When a (001) film of InTaO4 (about 8 Å thick) is calculated with revTPSS, the electron affinity (EA) is 3.77 eV.
We ran PET-OMAD-S+D3(BJ) (machine-learned potential) on Cd<sub>3</sub>ZnTe<sub>2</sub>Se<sub>2</sub> (Amm2, No. 38) and found that its formation energy from the elements is -0.37 eV/atom.
Experimentally, the (111) surface of Ni (Fm-3m) has a work function of 5.2 eV ((111) face). When the (111) surface of Ni (Fm-3m) (6.0 Å film) is calculated with GGA-PBEsol, the work function is 5.19 eV.
We ran vdW-DF-C09 on La2Ru6InSi3 (Pmm2) and found that its DOS within ~0.4 eV of E<sub>F</sub> is 0.810 states/eV per atom.
When a neutral hydrogen vacancy in PbHCl (P6<sub>3</sub>/mmc, No. 194) (24-atom host supercell) is calculated with GGA-PBEsol, the DOS within ~0.4 eV of E<sub>F</sub> is 0.154 states/eV per atom.
Experiment gives bulk Bi2Te2S (R-3m) a band gap of 0.22 eV (polycrystal, from the Seebeck coefficient against temperature). When a sheet of Bi<sub>2</sub>Te<sub>2</sub>S (R3m, No. 160) (2 monolayers) is calculated with HSE06@PBE, the calculated minimum direct band gap is 0.961 eV.
We ran GGA-PBEsol on the Mg<sub>2</sub>Sn<sub>3</sub>O<sub>8</sub>(100) surface (C2/m, No. 12) (4.9-Å-thick slab) and found that its γ<sub>surf</sub> is 0.59 J m⁻².
We ran HSE on neutral tellurium on the antimony site (next to 6 Te) in a sheet of Bi<sub>2</sub>Sb<sub>2</sub>SeTe<sub>5</sub> (20-atom host supercell) and found that its calculated largest energy gap near the Fermi level is 0.465 eV and its calculated ε(lowest unoccupied) − ε(highest occupied) is 0.000 eV.
When a neutral O interstitial in TiO2 (P6222) (27-atom cell, O-rich) is calculated with MACE-MPA-0 (machine-learned potential), the E<sub>f</sub> is 0.89 eV.
Experiment gives CaSnO3 (orthorhombic, Pnma) a longitudinal speed of sound of 6.97 km/s (polycrystal). Experiment gives CaSnO3 (perovskite structure, Pnma) a transverse speed of sound of 3.87 km/s (polycrystal). We ran GGA-PBEsol on cubic perovskite CaSnO<sub>3</sub> (Pm-3m, No. 221) and found that its polycrystalline longitudinal elastic wave velocity v<sub>l</sub> is 7.257 km/s, its aggregate shear-wave velocity V<sub>S</sub> is 4.065 km/s and its Debye temperature from elastic constants is 572.5 K.
When the (110) surface of LiAsSe2 (C2/m) (5.4 Å film) is calculated with GGA-PBE, the electron affinity (EA) is 4.69 eV.
In experiments on CdS (P63mc), the ionisation energy is 7.26 eV (photoemission). When the wurtzite CdS(11-20) surface (P6<sub>3</sub>mc, No. 186) (6.3-Å-thick slab) is calculated with GGA-PBE, the VBM depth below vacuum is 6.09 eV.
When KPt<sub>2</sub>Se<sub>3</sub> (R-3m, No. 166) is calculated with PET-MAD-S 1.6 (machine-learned potential), the average volume per atom is 25.8 Å3/atom.
When a sheet of BiSb3O4Br4 is calculated with GGA-PBEsol (remark: doubtful), the electron affinity (EA) is 4.81 eV.
We ran GGA-PBE on Ti<sub>5</sub>C<sub>2</sub>N<sub>3</sub> (R-3m, No. 166) and found that its DOS within ~0.4 eV of E<sub>F</sub> is 0.322 states/eV per atom.
When Ti<sub>2</sub>HfVGe<sub>4</sub>Si<sub>4</sub> (C222, No. 21) is calculated with PET-MAD-S 1.6 (machine-learned potential), the Hill-averaged shear modulus G<sub>H</sub> is 96.12 GPa, the Hill-averaged Young's modulus is 231.0 GPa, the frequency of the highest optical mode at Γ in the computed cell is 373.3 cm-1, the ΔE<sub>mix</sub> vs. F222 TiVGe<sub>2</sub>Si<sub>2</sub> and F222 TiHfGe<sub>2</sub>Si<sub>2</sub> is -3.099 meV per atom, the ν (Hill average) is 0.202 and the polycrystalline longitudinal elastic wave velocity v<sub>l</sub> is 6.181 km/s.